Within GGA-PBE, W$_5$Mo in #65 is found to have a volume of 16.1 Å³ per atom. Within GGA-PBE, InGa4AlN6 in P3m1 is found to have a volume of 12.3 Å³ per atom. Measurements on unstrained CuInO2 (R-3m) find a volume of 13.60 Å³/atom (diffraction). Within GGA-PBE, delafossite CuInO2 in R-3m (+2.25% biaxial strain in the (11-20) plane) is found to have a volume of 14.7 Å³ per atom. AuSn$_8$Sb in #21 was studied in GGA-PBEsol, where its energy of formation equals -0.02 eV per atom. Measurements on BaTiO3 (Pm-3m) at ambient pressure find a band gap of 3.41 eV (thermal gap from high-temperature equilibrium conductivity (above 600 C), conductivity minimum vs PO2). cubic BaTiO$_3$ in #221 (pressurized to 1.5 GPa) was studied in SCAN, where its calculated band gap equals 2.14 eV. Within GLLB-SC, GaBP$_2$ in #156 (biaxially strained by +1.6% in the (0001) plane) is found to have a hole mass (harmonic mean over directions) of 0.333 m_e. In experiments on unstrained SiC (3C, F-43m), the smallest direct gap is 5.8 eV (X5v-X1c critical point transition, assigned with band calculation, reflectivity). Within GGA-PBEsol, 6H-SiC in P63mc (+3% uniaxial strain along [0001], other dimensions held) is found to have a calculated smallest direct gap of 2.969 eV. In experiments on unstrained CsCdCl3 (P63/mmc), the optical gap is 4.75 eV (optical absorption). cubic CsCdCl3 in Pm-3m (+1.5% biaxial strain in the (001) plane) was studied in BLYP, where its calculated smallest direct gap equals 1.526 eV. Within GGA-PBE, AlIn3As4 in P-43m is found to have an energy of formation of -0.29 eV per atom. Within RPBE, Ga$_2$SbBN$_4$ in #187 is found to have a density of states within about 0.2 eV of the Fermi level of 0.228 states/eV per atom. LiCuClBr in #160 was studied in GGA-PBE, where its lowest optical phonon at the zone centre (negative if imaginary) equals 51.21 cm⁻¹. Hf$_3$Zr$_2$Se$_{10}$ in #164 (biaxially strained by +1% in the (0001) plane) was studied in PBE+D3(BJ), where its energy relative to the unstrained cell equals 2.073 meV/atom and its mean in-plane stress, positive in tension equals 1.333 GPa. CsBaFeO$_3$ in #64 was studied in PBE+U, where its energy of formation equals -2.18 eV per atom. Within GGA-PBEsol, SbCoO$_2$S in #25 (remark: not the ground state) is found to have a density of states within about 0.2 eV of the Fermi level of 0.414 states/eV per atom, a spin polarisation near the Fermi level of -34.48 % and a largest spin moment on one atom of 1.669 μB. Within revPBE+D3(BJ), NaAlSSe in #160 is found to have a calculated smallest direct gap of 1.128 eV. GaBN$_2$ in #39 was studied in HSE06@PBE, where its calculated band gap equals 3.86 eV. Within GGA-PBEsol, YInN$_2$ in #129 (biaxially strained by +1.5% in the (001) plane) is found to have a calculated band gap of 0.51 eV. Within GGA-PBEsol, GaAs (+3% shear, axes [110] and [001]) is found to have a mean distance to the nearest neighbour of 2.436 Å, a shortest distance from As to its first shell of neighbours of 2.436 Å and a longest distance from As to its first shell of neighbours of 2.467 Å. Within WC, YScAlN$_3$ in #156 (remark: doubtful: the gap is so narrow that the bands may be inverted) is found to have a hole mass (harmonic mean over directions) of 0.424 m_e. Ca$_3$ZnO$_4$ in #221 was studied in r²SCAN, where its mean electron mass equals 0.23 electron masses. Hf2CN in R-3m (-1% biaxial strain in the (0001) plane) was studied in PET-MAD-S 1.6 (machine-learned potential), where its volume equals 11.9 Å³ per atom. Within MACE-MPA-0 (machine-learned potential), Rb5Sr2As3 in I4/mmm is found to have a bulk modulus of 17 GPa. Pt$_4$SiGe$_3$ in #107 (keeping the Ni$_4$SiGe$_3$ lattice) was studied in r²SCAN, where its density of states within about 0.2 eV of the Fermi level equals 0.111 states/eV per atom. Within PET-MAD-S 1.6 (machine-learned potential), CdHg$_4$S$_5$ in #160 (remark: without LO-TO splitting) is found to have a top optical phonon of 282 cm⁻¹.